DFT results

Q: What does r2SCAN meta-GGA give for Sr2Ir3O8 (space group C2/m)?
A: The volume per atom is 14 Å³ per atom.

Task: estimate the r2SCAN meta-GGA result for WSb<sub>2</sub>O<sub>6</sub> (space group P-1).
Answer: volume per atom 14 Å³ per atom
When it is measured, the volume is 14.04 Å³/atom (295 K, diffraction).

Task: estimate the r²SCAN+rVV10 result for Sc<sub>2</sub>(CN<sub>2</sub>)<sub>3</sub> (space group R-3c).
Answer: volume per atom 13 Å³ per atom

Task: estimate the r2SCAN meta-GGA result for CoNi (space group Pm-3m).
Answer: volume per atom 11 Å³ per atom

Q: What does r²SCAN+rVV10 give for WC-type ZrS?
A: The volume per atom is 18 Å³ per atom.
In the lab, ZrS (P4/nmm) shows a volume of 19.88 Å³/atom (diffraction).

Task: estimate the HSE06+D3 result for Tl<sub>2</sub>S (space group P6<sub>3</sub>/mmc).
Answer: volume per atom 29 Å³ per atom
Experimentally, Tl2S (R3) has a volume of 28.71 Å³/atom (diffraction).

Task: estimate the r²SCAN+rVV10 result for YCo<sub>4</sub>Sn<sub>3</sub>Sb<sub>9</sub> (space group Cm).
Answer: volume per atom 22 Å³ per atom

Task: estimate the r2SCAN meta-GGA result for Zn2Sb3As (space group P41).
Answer: volume per atom 29 Å³ per atom

Task: estimate the DFT (PBEsol) result for Fe<sub>3</sub>AlTe<sub>2</sub> (space group P6<sub>3</sub>/mmc).
Answer: volume per atom 19 Å³ per atom

Task: estimate the HSE06 hybrid DFT result for PtSbAs (space group Pca2<sub>1</sub>).
Answer: volume per atom 20 Å³ per atom

Task: estimate the r2SCAN meta-GGA result for Na<sub>3</sub>LiBe<sub>2</sub>F<sub>8</sub> (space group C2/m).
Answer: volume per atom 11 Å³ per atom

Q: What does r²SCAN+rVV10 give for K<sub>3</sub>TaSeS<sub>3</sub> (space group R3c)?
A: The volume per atom is 29 Å³ per atom.

Q: What does r2SCAN meta-GGA give for PaUTi (space group P-3m1)?
A: The volume per atom is 20 Å³ per atom.

Task: estimate the r2SCAN meta-GGA result for Mg<sub>6</sub>GaO<sub>8</sub> (space group Fm-3m).
Answer: volume per atom 10 Å³ per atom

Task: estimate the r²SCAN+rVV10 result for Si<sub>2</sub>As (space group R-3m).
Answer: volume per atom 22 Å³ per atom

Q: What does r2SCAN meta-GGA give for Ge<sub>3</sub>SiO<sub>8</sub> (space group Pmmm)?
A: The volume per atom is 9 Å³ per atom.

Task: estimate the r2SCAN meta-GGA result for Ta<sub>7</sub>Fe<sub>9</sub>Sb<sub>8</sub> (space group P-42m).
Answer: volume per atom 17 Å³ per atom

Q: What does HSE06 hybrid DFT give for As2O5 (space group P21/c)?
A: The volume per atom is 11 Å³ per atom.
In experiments on As2O5 (P212121), the volume is 12.07 Å³/atom (diffraction).

Q: What does HSE06 hybrid DFT give for GaAlO3 (space group R-3)?
A: The volume per atom is 9 Å³ per atom.

Q: What does r2SCAN meta-GGA give for LiAgCdSnSe<sub>4</sub> (space group I-4)?
A: The volume per atom is 27 Å³ per atom.

Q: What does r²SCAN+rVV10 give for SnSi (space group P6<sub>3</sub>mc)?
A: The volume per atom is 27 Å³ per atom.

Task: estimate the r²SCAN+rVV10 result for RbNa<sub>2</sub>CoV<sub>2</sub>O<sub>8</sub> (space group P-3m1).
Answer: volume per atom 13 Å³ per atom

Task: estimate the r²SCAN+rVV10 result for SnGeS<sub>2</sub> (space group P2<sub>1</sub>/m).
Answer: volume per atom 23 Å³ per atom

Task: estimate the HSE06 hybrid DFT result for Mg<sub>3</sub>P<sub>2</sub> (space group P-3m1).
Answer: volume per atom 19 Å³ per atom
When Mg3P2 (Pn-3m) is measured, the volume is 20.75 Å³/atom (diffraction).

Q: What does r²SCAN+rVV10 give for TiTeSe2O8 (space group Ibca)?
A: The volume per atom is 13 Å³ per atom.

Task: estimate the r2SCAN meta-GGA result for HfNbN2 (space group I41/amd).
Answer: volume per atom 11 Å³ per atom

Q: What does r²SCAN+U give for CuTiO<sub>3</sub> (space group P1)?
A: The volume per atom is 10 Å³ per atom.

Task: estimate the r2SCAN meta-GGA result for La2O2(O2) (space group Immm).
Answer: volume per atom 17 Å³ per atom

Q: What does r2SCAN meta-GGA give for Sr2AlRhO6 (space group Fm-3m)?
A: The volume per atom is 11 Å³ per atom.

Task: estimate the r²SCAN+rVV10 result for Ag2CdSiTe2Se2 (space group C2).
Answer: volume per atom 28 Å³ per atom

Task: estimate the r2SCAN meta-GGA result for Mg2HfIr2Cu (space group P4/mmm).
Answer: volume per atom 16 Å³ per atom

Q: What does r²SCAN+U give for TiTaVO<sub>6</sub> (space group P4<sub>2</sub>nm)?
A: The volume per atom is 11 Å³ per atom.